crystal	space group	case	experiment	method	result
Co2AlO4	Fd-3m	-	-	DFT-LDA	largest single-site spin moment (m_max) 2.718 μB
Ba2ZrSnO6	P4/mmm	-	-	GGA-PBE	heat of formation -2.69 eV atom⁻¹
MgCoVO4	Pnma	-	-	PBE+U	total magnetic moment per atom 0.00 μB per atom
LuScO3	R3m	+1.5% uniaxial strain along [0001]	-	PET-OMat-S (machine-learned potential)	total energy per atom referenced to zero strain 1.473 meV/atom; uniaxial stress (tension positive) 2.413 GPa
PtCuAsS2	Cmc2_1	-	volume 17.45 Å³/atom (diffraction)	GGA-PBEsol	average volume per atom 17.1 Å3/atom
Ca2RuTaO6	P4/mmm	-	-	MACE-MPA-0 (machine-learned potential)	heat of formation -2.50 eV atom⁻¹
SmLa	R-3m	-	-	GGA-PBEsol	average volume per atom 33.3 Å3/atom
ordered W0.5Mo0.5O3	P4mm	(001)-plane biaxial strain: -1%	-	r²SCAN	unit-cell parameter a 5.243 Å; D_calc 5.590 g cm⁻³; first-shell Mo bond distance (max.) 1.880 Å